Simulation summary

Calculations on Ti₄MnBi₂ [I4/mcm] with r2SCAN+rVV10 yield a spectral width of the hyperbolic region of 0.00 eV, a C* value in CIELAB colour space of 2, a CIELAB L* of 77, a CIELAB a* of 2, a b* of 1 and a lowest plasma energy ħω_p over all polarisations of 1.09 eV.
Calculations on IrSb₂ [P2₁/c] with r2SCAN yield a G of 82 GPa and a Young's modulus E of 204 GPa.
With r2SCAN, we obtain for a La₂Cu₂Al(013) slab [Immm] a work function Φ of 3.18 eV.
Calculations on hexagonal beryllium nitride with HSE06 yield a computed lowest direct bandgap of 6.11 eV. Measurements on Be3N2 (Ia-3) find a band gap of 3.8 eV (film, ellipsometry).
Calculations on copper metavanadate (CuV₂O₆) [P1̄] with r2SCAN, with HSE06's ε∞ yield a static dielectric constant κ of 11.3.
With HSE06, we obtain for chalcopyrite MgSnAs₂ [I4̄2d] a computed lowest direct bandgap of 1.24 eV.
With r2SCAN+U, we obtain for MnGeF6 [Fm-3m] a V/N of 14.8 A^3/atom.
With r2SCAN, we obtain for YAl3Ge3 [Cmc21] a density ρ of 4.25 g/cm3, a decomposition energy (negative if stable) of -5 meV/atom, a cohesive energy (E_coh) of 4.14 eV/atom and a Fermi-level density of states of 0.12 per eV per atom.
Calculations on a CsZn₄As₃(001) slab [P4/mmm] with r2SCAN+rVV10 (remark: may be polar) yield a specific surface energy of 0.74 J m-2.
With r2SCAN, we obtain for CdSiN₂ [I4̄2d] an E_f of -0.73 eV/atom.
With Boltzmann equation in r2SCAN+rVV10, with Zn's mass set to 112.4, we obtain for MgZnTeSe [R3m] (temperature: 300, mass of: Zn, mass: 112.4) a relative coherence contribution to the lattice thermal conductivity at 300 K (BTE, r2SCAN, one element's mass changed) of 0.58 %, a relative weight of four-phonon processes in the scattering of heat-conducting phonons at 300 K after changing the mass of one atomic species (r2SCAN Boltzmann transport) of 16.5 %, a phonon mean free path at 50% cumulative lattice thermal conductivity at 300 K (BTE, r2SCAN, one element's mass changed) of 88.2 nm, a κph,a (300 K, r2SCAN BTE, modified mass for one atomic species) of 12.13 W/m·K, a κL along b at 300 K (r2SCAN, phonon BTE, modified mass for one element) of 12.13 W/m·K and a r²SCAN Boltzmann transport lattice thermal conductivity κ_lat along c at 300 K with an artificial mass for one element of 9.12 W/m·K.
Calculations on ErZnAl [P6₃/mmc] with r2SCAN, for the best-conducting or the mean polarisation (remark: above a zero of ε1 at 1.10 eV that is too damped to count) yield a first plasmon energy Ep (best-conducting or mean polarisation) of 14.13 eV.
Calculations on Pd₂SeS [P4₂] with r2SCAN yield a G of 29 GPa and a Young's modulus E of 79 GPa.
With Boltzmann equation in r2SCAN+rVV10, with Na's mass set to 6.9, we obtain for K2NaAlAs2 [Ibam] (temperature: 300, mass of: Na, mass: 6.9) an orientation-averaged phonon thermal conductivity at 300 K from the Boltzmann transport equation using r²SCAN and a modified mass for one element of 2.65 W/m·K, a maximum directional κL at 300 K from the r2SCAN phonon Boltzmann transport equation with one element's mass modified of 3.99 W/m·K, a r2SCAN BTE phonon thermal conductivity κph in the direction of poorest heat conduction at 300 K, with one element assigned a different mass of 1.48 W/m·K, a κ_lat anisotropy ratio (max/min) at 300 K from the r2SCAN phonon BTE with mass substitution on a single element of 2.69, an orientationally averaged lattice thermal conductivity κl at 300 K with monoisotopic elements and mass substitution on one species (Peierls–Boltzmann equation, r2SCAN) of 2.66 W/m·K and an average phonon linewidth-to-frequency ratio at 300 K from the r2SCAN Boltzmann transport equation with the mass of one element modified of 1.70 %.
Calculations on La₂OS₂ [P2₁/c] with DD-RSH-CAM with spin-orbit coupling yield a computed energy by which the lowest direct gap exceeds the band gap with the DD-RSH-CAM functional of 0.10 eV.
Calculations on theta-Ni2Si [P63/mmc] with PBEsol yield a bulk modulus B0 of 228 GPa. Measurements on Ni2Si (orthorhombic Pbnm, Pnma) find a bulk modulus of 147 GPa (x-ray diffraction).
Calculations on Sc₃GeN₂ [P6₃/mmc] with r2SCAN yield a bulk modulus B0 of 150 GPa.
Calculations on olivine-type cadmium orthogermanate [Pnma] with r2SCAN (remark: without LO-TO splitting) yield a highest-frequency Γ mode without LO–TO splitting of 750 cm⁻¹.
With r2SCAN, we obtain for SrCu₂Ga [Fm3̄m] a net magnetic moment μ of 0.00 μB per atom.
With r2SCAN+U, we obtain for CuRu₂V₃O₁₂ [P1̄] (remark: the magnetic order is undecided) a net magnetic moment μ of 0.22 μB per atom.
With r2SCAN, from the Fermi surface, we obtain for OsAl₃ [P6₃/mmc] a directionally averaged Drude plasma energy of 4.65 eV.
With r2SCAN+rVV10, we obtain for pseudowollastonite-type strontium germanate [C2/c] a bulk modulus B0 of 74 GPa. Measurements on SrGeO3 (Pm-3m) find a bulk modulus of 194 GPa (powder X-ray diffraction in a diamond anvil cell).
Calculations on Cd₅Ga₂Se₈ [I4̄m2] with r2SCAN+rVV10 yield a r2SCAN-BTE phonon thermal conductivity at 300 K, maximised over all directions of 3.72 W/m·K.
Calculations on CuMg2InS4 [Pmn21] (temperature: 300) with Boltzmann equation in r2SCAN yield a directionally averaged lattice thermal conductivity κL at 300 K from the r2SCAN phonon BTE of 6.29 W/m·K, a κ_lat along the lowest-conductivity axis (T = 300 K, BTE, r²SCAN) of 5.40 W/m·K, a lattice thermal conductivity anisotropy ratio κ_max/κ_min at 300 K (BTE, r2SCAN) of 1.28, an average frequency-normalised phonon broadening at 300 K at the r2SCAN level of 2.2 % and a wave-like tunneling fraction of the lattice thermal conductivity at 300 K calculated with r2SCAN of 2.85 %.
Calculations on BaPt₃Si [P4mm] with r2SCAN yield a G of 48 GPa and a Young's modulus E of 128 GPa.
With r2SCAN, we obtain for YNbNi₂Sn₂ [R3m] a V/N of 19.5 A^3/atom.
With r2SCAN, we obtain for YTaB₄ [Pbam] a net magnetic moment μ of 0.00 μB per atom.
With r2SCAN, we obtain for CuMgInTe₃ [C222₁] a density ρ of 5.15 g/cm3, a decomposition energy (negative if stable) of 16 meV/atom and a cohesive energy (E_coh) of 3.05 eV/atom.
Calculations on the (100) surface of Sc5Rh [C2/m] with r2SCAN yield a work function Φ of 3.10 eV.
With r2SCAN+rVV10, we obtain for a γ-Bi₂MoO₆(120) slab (remark: perhaps lowered by a distortion) a specific surface energy of 0.85 J m-2.
With HSE06, on the structure from r2SCAN+rVV10, we obtain for Ba2CuO3 [Immm] an electronic part of the relative permittivity (εel) of 4.56.
Calculations on Ru₇B₃ [P6₃mc] with isotropic Eliashberg theory in r2SCAN yield a Tc (iso. Eliashberg, r2SCAN) of 11.9 K. When it is measured, the superconducting temperature is 2.6 K (D10_2, Fe3Th7 type).